DFT results

| formula | space group | case | experiment | functional | result |
|---|---|---|---|---|---|
| wolframite-type ZnWO4 | - | substitutional Ga on the W site, substitution level 1/4 | - | r²SCAN | unit-cell edge length a 4.604 Å; lattice constant b 5.721 Å; c lattice constant 4.976 Å; average distance from the dopant site to its 6 nearest neighbors 1.978 Å; atomic volume change ΔΩ/Ω0 -0.328 % |
| rhombohedral KBiSSe | R3m | - | - | HSE | unit-cell edge length a 4.195 Å; c lattice constant 22.73 Å |
| Hf4ZrS5Se5 | P3m1 | P substituting for Se (site 4 of 5), 1 in 15 | - | r²SCAN+D3(BJ) | unit-cell edge length a 3.694 Å; c lattice constant 29.87 Å; average distance from the dopant site to its 3 nearest neighbors 2.549 Å; atomic volume change ΔΩ/Ω0 -1.274 % |
| tetragonal Ti12AgZn3 | P4/mmm | - | - | r²SCAN | unit-cell edge length a 4.015 Å; c lattice constant 16.13 Å |
| FeCo2Ga | Fm-3m | - | a = 5.737 Å (298 K) | r²SCAN | unit-cell edge length a 5.671 Å |
| orthorhombic ScTi3 | Pmmn | - | - | r²SCAN | unit-cell edge length a 4.707 Å; lattice constant b 6.059 Å; c lattice constant 5.285 Å; density 4.154 g/cm³; average distance from each atom to its closest neighbor 2.913 Å; smallest interatomic separation 2.887 Å |
| Ti2NbRh2Cu2Al | Pmm2 | - | - | r²SCAN | unit-cell edge length a 4.224 Å; lattice constant b 4.359 Å; c lattice constant 6.347 Å; density 7.794 g/cm³; average distance from each atom to its closest neighbor 2.531 Å; average bond length from Ti to its 4 closest atoms 2.613 Å |
| rhombohedral Pt3Cu | R-3m | - | - | r²SCAN | unit-cell edge length a 2.738 Å; c lattice constant 26.75 Å; density 18.61 g/cm³; average distance from each atom to its closest neighbor 2.651 Å; smallest interatomic separation 2.622 Å |
| cubic ordered Mg0.5Zn0.5La | Fm-3m | - | - | r²SCAN | unit-cell edge length a 7.716 Å; density 5.314 g/cm³; average distance from each atom to its closest neighbor 3.341 Å; smallest interatomic separation 3.341 Å |
| trigonal YInSnBr6 | P312 | - | - | GGA-PBEsol | unit-cell edge length a 7.407 Å; c lattice constant 6.827 Å; density 4.106 g/cm³; average distance from each atom to its closest neighbor 2.852 Å; smallest interatomic separation 2.783 Å |
| tetragonal GdCrO4 | I41/amd | - | a = 7.204, c = 6.315 Å (diffraction) | GGA-PBEsol | unit-cell edge length a 7.163 Å; c lattice constant 6.256 Å; density 5.654 g/cm³; average distance from each atom to its closest neighbor 1.799 Å; smallest interatomic separation 1.692 Å |
| tetragonal Bi2O2Se | I4/mmm | substitutional Ga on the Bi site, doped with 25% gallium | - | HSE | unit-cell edge length a 3.844 Å; c lattice constant 12.41 Å; average distance from the dopant site to its 4 nearest neighbors 1.898 Å; atomic volume change ΔΩ/Ω0 -0.291 % |